{"formula": "In2Pb5", "sg": "R-3m", "xc": "PET-OMAD-S (machine-learned potential)", "volume [Å³/atom]": 29.0}
{"formula": "CoPt2Pd3", "sg": "R32", "xc": "HSE06", "density of states within about 0.2 eV of the Fermi level [states/eV per atom]": 0.646, "spin polarisation near the Fermi level [%]": -69.97, "largest spin moment on one atom [μB]": 2.529}
{"formula": "CaHfPb2O6", "sg": "P4mm", "case": "on the lattice of BaHfPb2O6", "xc": "r2SCAN", "remark": "doubtful: two programs disagree under PBEsol", "calculated band gap [eV]": 1.22}
{"formula": "C8H4As2", "sg": "P21/c", "xc": "HSE06+D3", "volume [Å³/atom]": 15.8}
{"formula": "Al2SbBi", "sg": "P-4m2", "xc": "LDA", "volume [Å³/atom]": 29.6}
{"formula": "Li2CdSiS2Se2", "sg": "C2", "xc": "r2SCAN", "transverse speed of sound in a polycrystal [km/s]": 2.313, "elastic Debye temperature [K]": 274.3}
{"formula": "CaMgAsO4F", "sg": "C2/c", "xc": "PBEsol", "formation energy [eV/atom]": -2.52}
{"formula": "L12 PdCu3", "sg": "Pm-3m", "case": "-0.75% [110] uniaxial strain", "xc": "HSE06", "remark": "doubtful: the k-mesh, or the interpolation on it, may be too coarse", "density of states within about 0.2 eV of the Fermi level [states/eV per atom]": 0.261, "mean Fermi velocity [10⁵ m/s]": 9.930}
{"formula": "ScTaS4", "sg": "P2/m", "xc": "LDA", "volume [Å³/atom]": 19.2}
{"formula": "V2CoGa", "sg": "Ama2", "xc": "MACE-MPA-0 (machine-learned potential)", "shear modulus (Hill average) [GPa]": 58.22, "Young's modulus (Hill average) [GPa]": 155.5, "Poisson's ratio (Hill average)": 0.336, "longitudinal speed of sound in a polycrystal [km/s]": 5.571, "transverse speed of sound in a polycrystal [km/s]": 2.771, "elastic Debye temperature [K]": 397.6}
{"formula": "NdOAt", "sg": "P4/nmm", "xc": "LDA+U", "magnetic moment [μB/atom]": 1.00}
{"formula": "VNi", "sg": "P4/mmm", "case": "-0.5% uniaxial strain along [001]", "xc": "PBEsol", "density of states within about 0.2 eV of the Fermi level [states/eV per atom]": 0.937, "mean Fermi velocity [10⁵ m/s]": 3.673, "energy relative to the unstrained cell [meV/atom]": 0.326, "uniaxial stress, positive in tension [GPa]": -1.401}
{"formula": "Sr2Ca2Sn3GeN4", "sg": "Pm", "xc": "LDA", "remark": "doubtful: it includes the strain energy of another functional's geometry", "formation energy [eV/atom]": -0.91}
{"formula": "In3BAs4", "sg": "Cm", "xc": "LDA", "calculated band gap [eV]": 0.00}
{"formula": "Nb2VPt", "sg": "P42/mmc", "case": "no spin", "xc": "HSEsol", "volume [Å³/atom]": 15.7}
{"formula": "IrS2", "sg": "P42/mnm", "xc": "r2SCAN", "volume [Å³/atom]": 17.6, "measured": "IrS2 (Pnma): volume 16.54 Å³/atom (diffraction)"}
{"formula": "RuCo3Ni2", "sg": "Amm2", "xc": "PBEsol", "longitudinal speed of sound in a polycrystal [km/s]": 6.361, "transverse speed of sound in a polycrystal [km/s]": 3.410, "elastic Debye temperature [K]": 510.9}
{"formula": "SiSe2", "sg": "P-3m1", "case": "-3% uniaxial strain along [11-20]", "xc": "r2SCAN+D3(BJ)", "calculated band gap [eV]": 0.41, "measured": "unstrained SiSe2 (phase not stated): band gap 2.4 eV"}
{"formula": "Ru4CoAu4", "sg": "I4/mmm", "case": "(100)-plane biaxial strain: -2.4%", "xc": "PBEsol+DMFT", "calculated band gap [eV]": 0.00}
{"formula": "chalcopyrite ZnGeAs2", "sg": "I-42d", "case": "+3% biaxial strain in the (100) plane", "xc": "HSE06", "volume [Å³/atom]": 23.4, "measured": "unstrained ZnGeAs2 (I-42d): volume 22.40 Å³/atom (diffraction)"}
{"formula": "LuTaSe4", "sg": "P2/c", "case": "+3.6% [001]/[010] shear strain", "xc": "HSE06", "calculated smallest direct gap [eV]": 1.265, "hole mass (harmonic mean over directions) [m_e]": 0.337}
{"formula": "C7H8S", "sg": "P21", "case": "+2.4% biaxial strain in the (010) plane", "xc": "EV93", "electron effective mass [m_e]": 1.76}
{"formula": "BeAg2SnTe3S", "sg": "P1", "xc": "MACE-MPA-0 (machine-learned potential)", "volume [Å³/atom]": 28.3}
{"formula": "Cu2CdGeSeS3", "sg": "Cm", "case": "ordered, space group Cm, 50% unlike pairs", "xc": "PBEsol", "energy relative to the Cm order with 67% unlike pairs [meV/atom]": 19.96}
{"formula": "HfVMo2N4", "sg": "P3m1", "xc": "PBEsol+DMFT", "calculated band gap [eV]": 0.00}
{"formula": "KAg2PCl6", "sg": "R3", "case": "(0001)-plane biaxial strain: +1%", "xc": "r2SCAN50", "calculated band gap [eV]": 6.84}
{"formula": "SrCrO4", "sg": "Pnma", "xc": "PBEsol", "median energy of the optical transitions [eV]": 5.980}
{"formula": "MnFe3N4", "sg": "Pc", "xc": "MACE-MPA-0 (machine-learned potential)", "volume [Å³/atom]": 9.5}
{"formula": "NaC", "sg": "Immm", "xc": "PBEsol", "volume [Å³/atom]": 17.4, "measured": "volume 18.05 Å³/atom (diffraction)"}
{"formula": "Sc2Cu2Al2InSn", "sg": "Cmmm", "case": "(100)-plane biaxial strain: +0.75%", "xc": "PBEsol", "density of states within about 0.2 eV of the Fermi level [states/eV per atom]": 0.452, "energy relative to the unstrained cell [meV/atom]": 0.965, "mean in-plane stress, positive in tension [GPa]": 1.193}
{"formula": "MgNbVO6", "sg": "Cm", "xc": "mBJ", "hole mass (harmonic mean over directions) [m_e]": 2.634}
{"formula": "As4Se2S3", "sg": "C2/c", "case": "-3.6% uniaxial strain along [100], other dimensions held", "xc": "MGGAC", "hole mass (harmonic mean over directions) [m_e]": 0.463, "median energy of the optical transitions [eV]": 4.796}